| crystal | symmetry | functional | net magnetic moment μ [Bohr magnetons per atom] | measured |
|---|---|---|---|---|
| L21 Co<sub>2</sub>NbGa | - | r2SCAN meta-GGA | 0.50 | saturation moment per atom 0.347 μB (L2_1) |
| double perovskite Cs<sub>2</sub>NaBiCl<sub>6</sub> | - | GGA-PBE | 0.00 | - |
| UTa<sub>4</sub>Si<sub>3</sub> | C2/m, monoclinic | GGA-PBE | 0.00 | - |
| NiBeSi | F-43m | r2SCAN meta-GGA | 0.00 | - |
| HfWB4 | Immm | r2SCAN meta-GGA | 0.00 | - |
| K2CoH7 | P3m1 | r2SCAN meta-GGA | 0.00 | - |
| Ti2TaTe6 | P-31m | r²SCAN+rVV10 | 0.00 | - |
| TlLaOSe | P4/nmm | r2SCAN meta-GGA | 0.00 | - |
| Ru<sub>2</sub>BP | Pmn2<sub>1</sub>, orthorhombic | r2SCAN meta-GGA | 0.00 | - |
| CoF<sub>4</sub> | P2/c, monoclinic | r²SCAN+U | 0.00 | - |
| KRhTe<sub>2</sub> | R-3m, rhombohedral | r2SCAN meta-GGA | 0.00 | - |
| LuCrO<sub>3</sub> | Pnma, orthorhombic | HSE06 hybrid DFT | 0.00 | - |
| Y2ScRhSe6 | P21/c | r2SCAN meta-GGA | 0.00 | - |
| cubic double perovskite La<sub>2</sub>CoMnO<sub>6</sub> | Fm-3m, cubic | GGA-PBE | 0.40 | La2CoMnO6 (P21/c): saturation moment per atom 0.568 μB (powder, 5 K, vibrating-sample magnetometry at 5 T) |
| PbCoCl<sub>4</sub> | I-42d, tetragonal | r²SCAN+U+rVV10 | 0.00 | - |
| KCuMn3Se4 | Cmme | GGA-PBE | 0.00 | - |
| Lu<sub>10</sub>O<sub>11</sub>(SeO<sub>3</sub>)<sub>4</sub> | Aea2, orthorhombic | GGA-PBEsol | 0.00 | - |
| NaMgAlF6 | P321 | PBE0 | 0.00 | - |
| Na<sub>5</sub>Mn<sub>4</sub>O<sub>10</sub> | P1, triclinic | r²SCAN+U | 0.00 | - |
| LiBePO<sub>4</sub> | I-4, tetragonal | r2SCAN meta-GGA | 0.00 | - |
| LaPS | Imm2, orthorhombic | GGA-PBE | 0.00 | - |
| VIBr | Pnma | r2SCAN meta-GGA | 1.00 | - |
| CaAcF<sub>5</sub> | I4<sub>1</sub>md, tetragonal | r2SCAN meta-GGA | 0.00 | - |
| ZrCoOsGa | F-43m, cubic | r2SCAN meta-GGA | 0.00 | - |